When Mg4Se3Br2 (Fdd2) is calculated with r²SCAN+rVV10, the theoretical density is 4.04 g/cm^3, the energy above the convex hull of competing phases is 3 meV atom⁻¹ and the crystal binding energy relative to isolated atoms is 3.59 eV per atom.
We ran hybrid DFT (HSE06) on OI-hafnia and found that its computed direct gap E_g^dir is 6.13 eV. Measurements on HfO2 (monoclinic, P21/c) find a smallest direct gap of 5.61 eV (powder, 300 K, diffuse reflectance).
We ran r²SCAN+rVV10 on BiRbO3 (C2/m) and found that its E_f is -1.15 eV per atom.
We ran hybrid DFT (HSE06) on Sn2Zn7Na2As8 (P-4m2) and found that its computed direct gap E_g^dir is 0.47 eV.